First-principles data

crystal & symmetry & system & functional & result & measured \\
\hline
SnGeSi$_{2}$O$_{8}$ & P1 & - & r2SCAN meta-GGA & a 5.082 Å; unit cell dimension b 6.939 Å; lattice parameter c 6.979 Å; calculated density 2.925 g/cc; mean nearest-neighbour (NN) spacing 1.673 Å; min. O–1NN distance 1.611 Å & - \\
HfSnSi$_{2}$O$_{8}$ & Pm & (001) biaxial strain, ε = +2% & DFT (PBEsol) & a 4.536 Å; unit cell dimension b 3.025 Å; lattice parameter c 8.920 Å; calculated density 6.531 g/cc; mean nearest-neighbour (NN) spacing 1.866 Å; min. Si–1NN distance 1.752 Å & - \\
ordered Mg$_{0.5}$Zn$_{0.5}$O & P3m1 & (0001) biaxial strain, ε = +2% & DFT-LDA & a 3.292 Å; lattice parameter c 14.84 Å; calculated density 4.354 g/cc; mean nearest-neighbour (NN) spacing 1.964 Å; min. Zn–1NN distance 1.965 Å; largest Zn–ligand distance in the first coordination shell 1.989 Å & - \\
ordered In$_{0.5}$Al$_{0.5}$N & R3m & at a pressure of 8 GPa & DFT (PBEsol) & a 3.248 Å; lattice parameter c 16.19 Å; calculated density 5.721 g/cc; mean nearest-neighbour (NN) spacing 1.924 Å; N-site bond length averaged over the 4 nearest neighbours 2.006 Å & - \\
WMoN2 & P-6m2 & - & DFT (PBE) & a 2.873 Å; lattice parameter c 5.771 Å; calculated density 12.39 g/cc; mean nearest-neighbour (NN) spacing 2.182 Å; min. W–1NN distance 2.165 Å; largest W–ligand distance in the first coordination shell 2.165 Å & - \\
zirconium monobromide (ZrBr) & R$\bar{3}$m & (0001) biaxial strain, ε = +0.8% & PBE+D3(BJ) & a 3.515 Å; lattice parameter c 27.89 Å; calculated density 5.714 g/cc; mean nearest-neighbour (NN) spacing 2.767 Å; min. Zr–1NN distance 2.767 Å; largest Zr–ligand distance in the first coordination shell 3.086 Å & unstrained ZrBr (R-3m): a = 3.503, c = 28.071 Å (X-ray powder diffraction) \\
CoNi$_{3}$Ge$_{2}$Si$_{2}$ & Pm & (001) biaxial strain, ε = +1.5% & DFT (PBEsol) & a 5.371 Å; unit cell dimension b 3.308 Å; lattice parameter c 5.639 Å; calculated density 7.234 g/cc; mean nearest-neighbour (NN) spacing 2.298 Å; min. Co–1NN distance 2.239 Å & - \\
SbTaS2Se2 & P-6m2 & - & PBE+D3(BJ) & a 3.488 Å; lattice parameter c 12.42 Å; calculated density 6.660 g/cc; mean nearest-neighbour (NN) spacing 2.631 Å; min. S–1NN distance 2.650 Å; largest S–ligand distance in the first coordination shell 2.650 Å & - \\
monoclinic tungsten diphosphide & - & (010) biaxial strain, ε = +0.5% & DFT (PBEsol) & a 8.509 Å; unit cell dimension b 3.142 Å; lattice parameter c 7.490 Å; calculated density 9.341 g/cc; mean nearest-neighbour (NN) spacing 2.389 Å; min. W–1NN distance 2.467 Å & WP2 (alpha, monoclinic OsGe2-type, C2/m): a = 8.49, b = 3.162, c = 7.456 Å (single crystal, single-crystal X-ray diffraction, on the paper's own axes); unstrained WP2 (α, C2/m): density = 9.3 g/cm³ \\
WNbS$_{4}$ & P$\bar{6}$m2 & (0001) biaxial strain, ε = -0.5% & PBE+D3(BJ) & a 3.208 Å; lattice parameter c 12.00 Å; calculated density 6.285 g/cc; mean nearest-neighbour (NN) spacing 2.431 Å; min. Nb–1NN distance 2.445 Å; largest Nb–ligand distance in the first coordination shell 2.445 Å & - \\
ZrMoN2 & R-3m & - & DFT (PBE) & a 3.198 Å; lattice parameter c 15.06 Å; calculated density 8.036 g/cc; mean nearest-neighbour (NN) spacing 2.228 Å & - \\
ZrNbN$_{2}$ & P4/mmm & (110) biaxial strain, ε = -2.4% & DFT (PBE) & a 3.164 Å; lattice parameter c 4.407 Å; calculated density 7.991 g/cc; mean nearest-neighbour (NN) spacing 2.197 Å; min. N–1NN distance 2.197 Å; largest N–ligand distance in the first coordination shell 2.276 Å & - \\
Zr$_{3}$PtNi$_{2}$Ga$_{3}$ & P$\bar{6}$2c & - & DFT (PBE) & a 6.976 Å; lattice parameter c 7.082 Å & - \\
Se & Pmma & +0.75% biaxial strain in the (010) plane & DFT (PBEsol) & a 7.947 Å; unit cell dimension b 2.763 Å; lattice parameter c 4.069 Å; calculated density 5.870 g/cc; mean nearest-neighbour (NN) spacing 2.650 Å; min. Se–1NN distance 2.650 Å & unstrained Se (metallic, P3121): density = 4.79 g/cm³ (298 K) \\
BaFeF$_{5}$ & P2$_{1}$2$_{1}$2$_{1}$ & - & PBE+U & a 5.276 Å; unit cell dimension b 5.784 Å; lattice parameter c 14.21 Å & - \\
KBiO$_{2}$ & R$\bar{3}$m & - & DFT (PBE) & a 3.627 Å; lattice parameter c 18.98 Å; calculated density 6.455 g/cc; mean nearest-neighbour (NN) spacing 2.546 Å; min. O–1NN distance 2.457 Å; largest O–ligand distance in the first coordination shell 2.457 Å & - \\